Computed values

formula & symmetry & method & B0 [GPa] & experiment \\
\hline
A15 Nb3Si & Pm-3n & DFT (PBEsol) & 196 & - \\
VAg3 & Pm-3m & DFT (PBE) & 94 & - \\
WMo2C3 & P-6m2 & DFT-LDA & 399 & - \\
ScTaO4 & I-4m2 & DFT (PBEsol) & 177 & - \\
Fe5Ni & Cmmm & EAM (force field) & 164 & - \\
BiSbSe2Te & P2/m & PET-OMat-S+D3(BJ) (machine-learned potential) & 36 & BiSbSe2Te (alloy, R-3m): bulk modulus = 46.5 GPa (high-pressure X-ray diffraction) \\
ZnCd3S4 & P-43m & PET-OMat-S (machine-learned potential) & 57 & - \\
ordered TaW0.5Mo0.5Si4 & Cmm2 & PET-OMAD-S (machine-learned potential) & 190 & - \\
W3PdGe2Si3 & Fmm2 & PET-MAD-S 1.6 (machine-learned potential) & 200 & - \\
Zn8S5Se3 & P3m1 & MACE-MPA-0 (machine-learned potential) & 64 & - \\
ordered Na0.75Li0.25H & Pm-3m & r2SCAN+D3(BJ)-ATM & 28 & - \\
FeCo2Pt & C2/m & PET-OMat-S (machine-learned potential) & 124 & - \\